Calculations on ScFeSi in Pnma with DFT (PBE) yield a net magnetic moment μ of 0.00 μB per atom.
With r2SCAN meta-GGA, we obtain for In2AlF5 in P4/mmm a net magnetic moment μ of 0.00 μB per atom.
With r2SCAN+U, we obtain for CuFe3Ti4O12 in Im-3 a maximum local magnetic moment of 3.87 μ_B, a saturation magnetisation μ_0M_s of 0.00 T and an energy change from FM to the most stable non-FM ordering of -12 meV per magnetic atom.
Calculations on Li4Ge3O8 in P4_132 (spin polarisation off) with r2SCAN+U yield a theoretical density of 4.57 g/cm^3.
Calculations on RbPd3As2 in Cmcm with r2SCAN+rVV10 yield a net magnetic moment μ of 0.00 μB per atom.
With r2SCAN meta-GGA, we obtain for K2YCuSb2 in P-4m2 a volume of 32.0 Å³ per atom.
Calculations on Tl2GeTe3 in Pnma (temperature: 800) with PET-MAD, by classical dynamics at 300 K yield a linear CTE at room temperature (MD, universal potential) of 30.2 ×10⁻⁶ K⁻¹.
Calculations on Cs2MnCrS4 in C2 with r2SCAN+rVV10 yield a formation energy from the elements of -1.21 eV atom⁻¹.
Calculations on NaVMoCl6 in R3 with r2SCAN+U (remark: the magnetic order is undecided) yield a net magnetic moment μ of 0.00 μB per atom.
With r2SCAN meta-GGA, we obtain for EuCoC2 in Amm2 a volume of 13.0 Å³ per atom.
Experiment gives NaNbO3 (Pbcm) a smallest direct gap of 4.45 eV (295 K, spectroscopic ellipsometry). With DFT (PBE), we obtain for T1-phase NaNbO3 in Cmcm a computed minimum direct energy gap of 1.80 eV.
Calculations on KCuF4 in P2_1/c with r2SCAN meta-GGA yield a formation energy from the elements of -2.20 eV atom⁻¹.
With r2SCAN+rVV10, we obtain for Eu(OH)Br in R3m a net magnetic moment μ of 1.75 μB per atom.
Calculations on KYSn in Pnma with HSE06 hybrid DFT yield a computed band gap of 1.07 eV.
Calculations on UON in P4_2/mmc with r2SCAN meta-GGA yield a formation energy from the elements of -2.60 eV atom⁻¹.
With DFT (PBEsol), we obtain for AgPdO3 in Cmmm a formation energy from the elements of -0.34 eV atom⁻¹.